Computed values

* trigonal La2Y3LuO9 in P3m1: r2SCAN average volume per atom 14.4 Å^3/atom
* monoclinic ScSb3Se4Te2 in Cm: PET-OMat-S+D3(BJ) (machine-learned potential) ΔHf -0.53 eV atom⁻¹
* Cu4Al3Sn3 in P3m1: MACE-MPA-0 (machine-learned potential) ΔHf -0.04 eV atom⁻¹
* tetragonal UCu2Ge2 in P4/nmm: PET-OMat-S (machine-learned potential) lowest zone-center optical phonon frequency (negative if imaginary) 35.75 cm-1
* HfNbS4 in P-3m1, +2.4% uniaxial strain along [1-100], other dimensions held: MS1 near-Fermi-level density of states (DOS, window half-width ≈ 0.4 eV) 0.355 states/eV per atom
* rhombohedral CaYPTe in R3m: r2SCAN computed min. direct gap 1.830 eV
* trigonal MoSn2S2Se4 in P3m1: rev-vdW-DF2 near-Fermi-level density of states (DOS, window half-width ≈ 0.2 eV) 0.228 states/eV per atom
* orthorhombic Zn5Ir6Al in Immm: r2SCAN near-Fermi-level density of states (DOS, window half-width ≈ 0.4 eV) 0.658 states/eV per atom, arithmetic mean of the Voigt and Reuss shear moduli 103.7 GPa, Hill-averaged Young's modulus 271.1 GPa, Poisson's ratio (Voigt–Reuss–Hill average) 0.307, polycrystalline P-wave velocity 4.912 km/s, transverse elastic wave velocity in the polycrystal 2.591 km/s
* trigonal Hg5PbS3Se3 in P3m1: PBEsol+D3 computed min. direct gap 0.294 eV
* triclinic KPH in P1, [100] axis strained uniaxially by +3%: r2SCAN (remark: doubtful: this method may have relaxed the cell to another structure than the given one) average electron effective mass 0.52 m0
* monoclinic UCd2O5 in C2/c, (001)-plane biaxial strain: +2%: r2SCAN (remark: doubtful: two programs disagree under PBEsol) harmonic average of the effective mass of holes over crystal directions 2.132 m0
* cubic Mg2Cu in Fm-3m: PBEsol average volume per atom 20.0 Å^3/atom [experiment: Mg2Cu (Fddd): volume 18.22 Å³/atom (diffraction)]